Calculated properties

formula & space group & measured & method & remark & result \\
\hline
Bi2MgSnO6 & R3 & - & r²SCAN & - & formation energy -1.78 eV/atom \\
FeIrO4 & I41md, no. 109 & - & Boltzmann equation in r2SCAN+U & without scattering by electrons or spins & ratio of the best direction's lattice thermal conductivity to the worst's at 300 K by the Boltzmann equation in r2SCAN+U 1.07; lattice thermal conductivity in its worst direction at 300 K by the Boltzmann equation in r2SCAN+U 17.60 W/(m K); mean lattice thermal conductivity in r2SCAN+U at 300 K 18.47 W/(m K) \\
PbGa2O4 & Ama2, no. 40 & - & r2SCANh, of the electrons alone, at long wavelengths & - & birefringence 0.041; refractive index 1.923 \\
(10-17)-oriented Zr2Nb2C3 surface & R-3m, no. 166 & - & r2SCAN+rVV10 & - & work function 4.00 eV \\
CaY2O4 & Cmce, no. 64 & - & HSE06 & - & computed least direct gap 4.47 eV; computed band gap with spin-orbit coupling 4.47 eV; density 4.28 g/cm³; energy above competing phases 263 meV/atom \\
orthorhombic NaTaO3 & Pnma, no. 62 & - & PBE0, of the electrons alone, at long wavelengths & - & birefringence 0.011; refractive index 2.085 \\
CeGa2 & P6/mmm & saturation moment per atom = 0.4667 μB & r²SCAN & - & net magnetic moment 0.35 μB/atom \\
CaNiIn2 & Cmcm & - & r²SCAN & - & phonon-limited resistivity at 300 K along the best direction in r2SCAN, with any correction for spin-orbit coupling 10.44 μΩ cm \\
Tm6RuZn5 & Cmmm, no. 65 & - & r²SCAN & - & volume 20.7 Å³/atom \\
(102)-oriented GaAlO3 surface & Pna21, no. 33 & - & r²SCAN & - & surface energy 1.59 J/m2 \\
Rb3Au4 & Cmcm, no. 63 & - & PBEsol & - & volume 30.3 Å³/atom \\
Zr4Cu3 & I4/mmm, no. 139 & - & r²SCAN & - & resistivity at 300 K of a square wire 8 nm wide in r2SCAN, with any correction for spin-orbit coupling 46.0 μΩ cm; Drude lifetime of the electrons at 300 K in r2SCAN, with any correction for spin-orbit coupling 7.9 fs; phonon-limited resistivity at 77 K by Ziman's formula in r2SCAN, with any correction for spin-orbit coupling 7.48 μΩ cm; plasma energy in r2SCAN, with any correction for spin-orbit coupling 3.92 eV; rise of the phonon-limited resistivity with temperature at 300 K in r2SCAN, with any correction for spin-orbit coupling 0.352 % per K; ratio of the highest to the lowest resistivity by direction in r2SCAN, with any correction for spin-orbit coupling 1.73 \\
La3CS2 & C2/m, no. 12 & - & r²SCAN & - & formation energy -1.73 eV/atom \\
(111)-oriented Ag2CuSbTe4 surface & I-42m, no. 121 & - & r²SCAN & - & surface energy 0.27 J/m2 \\
CuNiV4O12 & P-1, no. 2 & - & r2SCAN+U & - & formation energy -2.04 eV/atom \\
ordered Cd0.2Zn0.8Te & P3m1, no. 156 & - & r²SCAN & - & net magnetic moment 0.00 μB/atom \\